Calculated properties

Task: estimate the PBE result for Ta2NbC3 [P-3m1].
Answer: bulk modulus K 316 GPa

Q: What does HSEsol give for Cd<sub>2</sub>SeS [Cm] (remark: doubtful: it includes the strain energy of another functional's geometry)?
A: The ΔE<sub>mix</sub> vs. P63mc CdSe and P63mc CdS is 2.833 meV/atom.

In experiments on bulk ZrSi (B27, Pnma), the band gap is 0 eV (metallic, no gap).
Q: What does PBEsol give for a (110)-oriented surface of beta-ZrSi [Cmcm] (13.9-Å-thick slab)?
A: The calculated electronic band gap is 0.00 eV.

In experiments on bulk InSbSe3 (Pnma), the band gap is 0.92 eV (optical measurement).
Task: estimate the HSE06@PBE result for a 2D form of InSbSe<sub>3</sub> [R3m] (number of layers: 2).
Answer: calculated electronic band gap 0.85 eV

Task: estimate the MACE-MPA-0 (machine-learned potential) result for a (100)-oriented surface of TiSiO<sub>4</sub> [Cmmm] (15.6-Å-thick slab).
Answer: specific surface energy 0.62 J/m^2

Task: estimate the AM05 result for Li<sub>4</sub>ZrPbO<sub>6</sub> [C2].
Answer: volume 10.4 A^3/atom

Task: estimate the LDA result for B27 TiSi.
Answer: volume 14.1 A^3/atom

Task: estimate the MACE-MPA-0+D3(BJ) (machine-learned potential) result for neutral H<sub>i</sub> in B1 SrO (O-rich environment, 32 atoms per supercell).
Answer: defect formation enthalpy ΔH<sub>f</sub> 0.75 eV

Task: estimate the PBE result for a 2D form of La<sub>2</sub>O<sub>2</sub>Bi<sub>2</sub>SeS<sub>3</sub>.
Answer: formation energy -1.73 eV per atom

Q: What does PBE give for a (11-20)-oriented surface of LiAgCl<sub>2</sub> [R-3m] (5.6-Å-thick slab) (remark: doubtful: it includes the strain energy of another functional's geometry)?
A: The specific surface energy is 0.24 J/m^2.

Q: What does r²SCAN give for Ni4As3Bi [Imm2]?
A: The density of states within about 0.2 eV of the Fermi energy is 0.402 states/eV per atom.

Task: estimate the vdW-DF-cx result for a sheet of TaNb2Se6 [C2/m] (2 layers).
Answer: density of states within about 0.2 eV of the Fermi energy 0.518 states/eV per atom

Q: What does PBE give for Cu<sub>3</sub>Rh [Pm-3m]?
A: The volume is 12.7 A^3/atom.

Q: What does PBE give for Te<sub>P</sub> in LaRu<sub>2</sub>P<sub>2</sub> [I4/mmm] (site fraction 1/10) (remark: doubtful: it includes the strain energy of another functional's geometry)?
A: The substitutional energy is 1.93 eV.

Q: What does BLYP give for P<sub>Se</sub> in a sheet of HfSeTe (site fraction 1/12) (remark: doubtful)?
A: The workfunction is 4.72 eV.

Q: What does LDA give for a (11-20)-oriented surface of AuPdSn<sub>2</sub> [P-3m1] (4.2-Å-thick slab)?
A: The density of states within about 0.2 eV of the Fermi energy is 0.409 states/eV per atom.

In the lab, SiO2 (phase not stated) shows a mean surface energy of 0.287 J/m².
Task: estimate the MACE-MPA-0 (machine-learned potential) result for the (010) surface of SiO2 [Cc] (12.8 Å film).
Answer: specific surface energy 1.69 J/m^2

Q: What does r²SCAN+rVV10 give for N<sub>O</sub> in NbOCl<sub>3</sub> [P-42<sub>1</sub>m] (25% N-doped)?
A: The total spin magnetic moment of the cell is 1 μB and the maximum atom-resolved spin moment is 0.684 μB.

Q: What does PBEsol give for Cs<sub>2</sub>SnCl<sub>2</sub>I<sub>4</sub> [I4/mmm]?
A: The calculated electronic band gap is 0.36 eV.

Q: What does PBEsol give for a neutral N interstitial in ZrCu5 [F-43m] (24-atom cell)?
A: The largest displacement of a host atom is 0.399 Å.

Q: What does LAK give for Zr<sub>Mn</sub> in MnB<sub>2</sub> [P6/mmm] (site fraction 1/8) (remark: doubtful: it includes the strain energy of another functional's geometry)?
A: The substitutional energy is -1.02 eV.

Q: What does r²SCAN give for a (010)-oriented surface of PtNiGe<sub>2</sub> [Pmn2<sub>1</sub>] (5.6-Å-thick slab)?
A: The specific surface energy is 1.42 J/m^2.

Task: estimate the PBEsol result for VNbN<sub>2</sub> [P-6m2].
Answer: unit-cell parameter a 2.836 Å, lattice constant c 5.482 Å, volumetric mass density 7.472 g cm⁻³, average nearest-neighbor distance ⟨d<sub>NN</sub>⟩ 2.108 Å and shortest interatomic contact 2.080 Å

Task: estimate the PBE result for Ag<sub>2</sub>ZnSnO<sub>4</sub> [C2/m].
Answer: volume 14.1 A^3/atom